First-principles data

HSE06 gives the (001) surface of lutetium orthophosphate (LuPO4) (I41/a, #88) (8.2 Å thick) a computed band gap of 6.63 eV. In the lab, bulk LuPO4 (I41/amd) shows an optical gap of 8.6 eV (host exciton creation energy). HSE06 predicts that an aluminum atom occupying a mercury lattice site (Al_Hg) in Cd2Hg2ZnS5 (F222, #22) (1 of 6 replaced) has a computed largest energy gap near the Fermi level of 1.511 eV and a computed gap between the highest occupied and lowest unoccupied levels of 0.000 eV.